Computed values

When an ultrathin sheet of GaInSe₃ (No. 160) (3-layer slab) is calculated with PBE+D3(BJ), the average nearest-neighbor distance is 2.514 Å, the distance between the outermost atomic planes is 25.64 Å and the mean interlayer distance is 9.554 Å. When a Sb_Zr center in cubic ZrCs₂I₆ (on 1 of 4 sublattice sites) is calculated with DFT-r2SCAN, the computed maximum gap around the Fermi energy is 1.576 eV and the computed ε(lowest unoccupied) − ε(highest occupied) is 0.178 eV. When the (100) surface of CuNiAl (I4mm) (4.4 Å film) is calculated with DFT-PBEsol (remark: doubtful), the N(E) within ~0.2 eV of E_F is 0.574 states/eV per atom. We ran r2SCAN+rVV10 on a sheet of WMo3O12 (Amm2) (2 layers) (remark: doubtful) and found that its electron affinity (EA) is 8.02 eV. We ran HSE06@PBE on the (10-10) surface of wurtzite GaP (P63mc) (13.4 Å film) and found that its IP is 5.67 eV. Experimentally, GaP (F-43m) has an ionisation energy of 6 eV (approximate). When a Va_Hf (q = 0) center in TiHfO₄ (No. 12) (36-site supercell) is calculated with DFT-r2SCAN, the computed maximum gap around the Fermi energy is 2.379 eV and the computed ε(lowest unoccupied) − ε(highest occupied) is 0.505 eV. In experiments on TiHfO4 (orthorhombic, Pbcn), the optical gap is 3.42 eV (film, annealed, indirect allowed transition, XPS Hf:Ti 0.38:0.62, optical absorption). When a Va_Br (q = 0) center in rock salt RbBr (32-site supercell) is calculated with DFT-PBE (remark: doubtful), the net magnetic moment of the simulation cell (spin only) is 0.936 μB. We ran LAK on InAlGa₂O₆ (No. 146) and found that its conduction-band effective mass is 0.29 m_e. When a Va_Ta (q = 0) center in W₂TaN₃ (No. 155) (vs. pure elements, 24 atoms/cell) is calculated with r2SCAN+rVV10 (remark: doubtful: it includes the strain energy of another functional's geometry), the defect formation energy is -0.02 eV. We ran DFT-PBEsol on alpha-Co (0001) (No. 194) (9.9 Å thick film) and found that its N(E) within ~0.2 eV of E_F is 0.945 states/eV per atom, its DOS spin polarization near E_F is -66.82 % and its maximum site-projected spin moment is 1.663 μB. We ran PW91 on a Si_Nb (q = 0) center in NbTiSi₄ (No. 22) (36-site supercell) and found that its N(E) within ~0.4 eV of E_F is 0.356 states/eV per atom. We ran PBEsol0 on a Fe_Ga center in GaAs (No. 156) (on 1 of 18 sublattice sites) and found that its net magnetic moment of the simulation cell (spin only) is 1 μB and its maximum site-projected spin moment is 2.194 μB. We ran r2SCAN+rVV10 on an ultrathin sheet of Mo₂WS₃Se₃ (No. 8) (2-layer slab) (remark: doubtful) and found that its electron affinity (EA) is 3.62 eV. We ran PBE+D3(BJ) on ZnHg₄CdSe₆ (010) (No. 8) (12.8 Å thick film) and found that its electron affinity (EA) is 4.69 eV. We ran DFT-PBEsol on Ta₂Si (101) (No. 140) (5.8 Å thick film) and found that its surface energy σ is 2.86 J/m². We ran DFT-PBE on BiSbO₄ (No. 65) (remark: doubtful) and found that its average ε_∞ is 6.430 and its zero-frequency electronic refractive index (directional average) is 2.536. We ran DFT-PBEsol on chalcostibite CuSbS₂ (100) (No. 62) (12.0 Å thick film) and found that its electron affinity (EA) is 4.84 eV. As measured, CuSbS2 (Pnma) has an electron affinity of 3.43 eV (XPS). We ran DFT-PBE on W₂B (No. 140) and found that its cell parameter a is 5.581 Å, its unit-cell parameter c is 4.782 Å, its ρ is 16.88 g/cm^3, its average nearest-neighbor distance is 2.391 Å and its min. internuclear distance is 2.391 Å. When W2B (I4/mcm) is measured, a = 5.564, c = 4.74 Å (tabulated value quoted from Samsonov et al.) and the density is 17.09 g/cm³ (tetragonal, theoretical density). When a neutral Mg vacancy in beta-MgCl2 (P-3m1) (under +1% of biaxial strain in the (0001) plane, 72-atom cell) is calculated with rVV10, the mean radial shift ⟨Δr⟩ of the defect's first neighbours (negative if inward) is -0.001 Å and the maximum displacement of a host atom from its unrelaxed position is 0.053 Å. We ran HSE06@PBE on a sheet of InS (P63/mmc) (3 layers) and found that its electron affinity (EA) is 4.58 eV. We ran DFT (LDA) on a Zn_Pt center in L12 Cu₃Pt (on 1 of 8 sublattice sites) and found that its N(E) within ~0.4 eV of E_F is 0.348 states/eV per atom. We ran DFT-PBEsol on rock salt PbSe (No. 225) and found that its V/N is 28.3 Å3/atom. As measured, it has a volume of 28.71 Å³/atom (diffraction). We ran DFT-PBE on V substituting for W in WReO6 (Fm-3m) (1 in 4) (remark: doubtful: the cell isn't fully relaxed) and found that its ΔE_sub is 1.02 eV. We ran DFT-HSE06 on CrTaN2 (Cm) (remark: not the ground state) and found that its computed bandgap is 0.00 eV.